First-principles data

At the r²SCAN level, Li5Pd4As (space group P4/m) shows a density of 6.46 g/cm³, a cohesive energy of 3.23 eV/atom and a states at Fermi level of 0.236 per eV per atom.
According to r2SCANh, Cu3Au3Nb2Se8 (space group #160) has a magnetic moment of 0.00 μB per atom.
At the r2SCAN+rVV10 level, a (31-2)-oriented surface of InPb3Bi (space group #8) shows a surface energy of 0.49 J/m².
At the HSE06 level, Y4Si3 (space group #220) shows a magnetic moment of 0.00 μB per atom.
According to r2SCAN+rVV10, ScHO (space group #186) has a magnetic moment of 0.00 μB per atom.
At the r²SCAN level, PaAu2Sn (space group P63/mmc) shows a magnetic moment of 0.00 μB per atom.
At the r²SCAN level, K2Rh2Zn4As5 (space group #139) shows a formation energy of -0.51 eV per atom.
At the phonons alone in r2SCAN, at 300 K level, α-Zr5Si4 shows a mean free path of electrons at 300 K in r2SCAN of 3.6 nm.
According to r²SCAN, ScTaB4 (space group #71) has a density of 7.96 g/cm³, an energy above competing phases of -23 meV/atom, a cohesive energy of 7.07 eV/atom and a states at Fermi level of 0.11 per eV per atom.
According to r²SCAN, a (113)-oriented surface of Li2NiSi (space group #131) (no spin) has a surface energy of 0.92 J/m².
Experimentally, Co0.5Mn0.5B (alloy, Pnma) has a saturation moment per atom of 0.4245 μB (VSM). At the PBEsol level, MnCoB2 (space group #31) shows a largest atomic moment of 1.52 μB, a magnetisation of 0.70 T, a size of the spin polarisation at Fermi level of 54 % and a lead of parallel spins over the best other order of 12 meV per magnetic atom.
According to r2SCAN+rVV10, a (001)-oriented surface of In3SbTe3 (space group #8) (remark: may be polar) has a surface energy of 0.49 J/m².